{"compound": "berlinite AlPO4", "system": "+1.2% shear strain between [1-100] and [11-20]", "method": "optB88-vdW", "calculated energy band gap [eV]": 5.59, "observed": "unstrained AlPO4 (phase not stated): optical gap 8.1 eV"}
{"compound": "Ti2Pt2SiGe", "space_group": "P-4m2", "method": "AM05", "remark": "without LO-TO splitting", "highest phonon wavenumber at q = 0 (without LO–TO splitting) [1/cm]": 340}
{"compound": "beta-cristobalite SiO2", "space_group": "I-42d", "system": "+1% biaxial strain in the (001) plane", "method": "HSE06@PBE", "calculated minimum direct band gap [eV]": 7.483, "observed": "unstrained SiO2 (P42/mnm): optical gap 8.75 eV (single crystal, 290 K, optical absorption threshold)"}
{"compound": "AuCuSn2", "space_group": "P3m1", "method": "SevenNet-l3i5 (machine-learned potential)", "average volume per atom [Å³ per atom]": 21.5}